Simulation summary

Compound & Space group & experiment & Theory & Remark & Volume [Å³/atom] \\
\hline
monoclinic SnGeSi$_{4}$N$_{8}$ & Pm & - & PBEsol & - & 11.7 \\
Cd4ZnSe3STe & C2 & - & r2SCAN & - & 28.0 \\
monoclinic molybdenum arsenide MoAs$_{2}$ & P2$_{1}$ & MoAs2 (C2): volume 16.77 Å³/atom (diffraction) & PET-OMat-S (machine-learned potential) & - & 17.3 \\
triclinic RbCdInIBr$_{5}$ & P1 & - & MACE-MPA-0+D3(BJ) (machine-learned potential) & - & 36.9 \\
monoclinic Sc$_{4}$Pd$_{2}$AgIn intermetallic & C2/m & - & PBEsol & - & 19.0 \\
MnFeCo4Ni4 & Pmm2 & - & PBEsol & doubtful & 10.4 \\
tetragonal BaPd$_{2}$Sn$_{2}$ intermetallic & P4/nmm & - & r2SCAN+D3(BJ)-ATM & - & 24.2 \\
monoclinic niobium vanadium carbide NbVC & C2/m & - & PET-OMAD-S (machine-learned potential) & - & 12.3 \\
Ba2Sr3Au2O8 & Fmm2 & - & r2SCAN & - & 16.1 \\
CsRbPdH4 & P-4n2 & - & PBEsol & - & 21.9 \\
tetragonal Ta$_{5}$Mo$_{2}$ intermetallic & I4/mmm & - & r2SCAN & - & 17.2 \\
hexagonal PdNi$_{5}$ intermetallic & P$\bar{6}$m2 & - & r2SCAN & - & 11.5 \\
Tl2ReCl2Br4 & C2/m & - & HSE06 & not the ground state & 31.4 \\
monoclinic cadmium tantalum oxide Cd$_{2}$Ta$_{2}$O$_{7}$ & C2/m & Cd2Ta2O7 (Fd-3m): volume 12.71 Å³/atom (diffraction) & PBEsol & - & 15.5 \\
orthorhombic VIrRh$_{4}$ intermetallic & Cmmm & - & MACE-MPA-0 (machine-learned potential) & - & 14.0 \\
orthorhombic V$_{2}$MoMn intermetallic & Pmma & - & r2SCAN+rVV10 & - & 12.9 \\